{"compound": "orthorhombic SiO2", "space_group": "Ama2, No. 40", "system": "under biaxial strain of +1% in the (100) plane", "method": "GGA-PBEsol", "calculated direct band gap [eV]": 5.631, "expt.": "unstrained SiO2 (P42/mnm): optical gap = 8.75 eV (single crystal, 290 K, optical absorption threshold)"}
{"compound": "trigonal Hg2Zn4Se3Te3", "space_group": "P3m1, No. 156", "method": "LDA", "bulk modulus B [GPa]": 65}
{"compound": "tetragonal Sr3Ti2SnO9", "space_group": "P4/mmm, No. 123", "method": "GGA-PBE", "electron effective mass m* [m₀]": 0.64}
{"compound": "hexagonal Ir2Cu3Al3", "space_group": "P-6m2, No. 187", "method": "r²SCAN", "electronic DOS in a window of about ±0.2 eV centered on the Fermi energy [states/eV per atom]": 0.390}
{"compound": "cubic CaTiO3", "method": "GGA-PBE", "remark": "without LO-TO splitting", "highest Γ-point phonon frequency [cm⁻¹]": 552}
{"compound": "cubic ScPt3", "space_group": "Pm-3m, No. 221", "system": "lattice parameters set to GdPt3 values", "method": "GGA-PBEsol", "electronic DOS in a window of about ±0.2 eV centered on the Fermi energy [states/eV per atom]": 0.773, "mean Fermi speed [10⁵ m/s]": 3.616, "Voigt–Reuss–Hill shear modulus [GPa]": 72.15, "Young's modulus (Voigt–Reuss–Hill average) [GPa]": 183.8, "C11 [GPa]": 211.0, "C12 [GPa]": 97.36}
{"compound": "orthorhombic BeAl2O4", "space_group": "Pnma, No. 62", "system": "+3.38% shear deformation between [001] and [100]", "method": "GGA-PBE", "mean distance to the closest neighbouring atom [Å]": 1.704, "shortest O nearest-neighbour distance [Å]": 1.576, "longest center-to-vertex distance in the O coordination polyhedron [Å]": 1.917}
{"compound": "Mg3Sb2", "space_group": "P-3m1", "method": "GGA-PBEsol", "C33 [GPa]": 81.81, "C44 [GPa]": 17.16, "ν (Hill average)": 0.314, "polycrystalline P-wave velocity [km/s]": 4.180, "isotropic aggregate V_S [km/s]": 2.175, "θ_D from the mean sound velocity [K]": 245.2, "expt.": "longitudinal speed of sound = 3.794 km/s (polycrystal, resonant ultrasound spectroscopy), transverse speed of sound = 1.98 km/s, Debye temperature = 241 K (single crystal, calorimetric, T^3 term of low-temperature heat capacity)"}